Computed values

β-Mg2Si
functional: PBEsol
remark: without LO-TO splitting
highest-frequency Γ mode without LO–TO splitting: 282 cm-1
expt.: highest zone-centre phonon = 266.9 cm⁻¹ (300 K, infrared-active TO mode)

cubic Li-Cu-Pb compound Li2CuPb in F-43m, no. 216
functional: PBEsol
remark: without LO-TO splitting
highest-frequency Γ mode without LO–TO splitting: 360 cm-1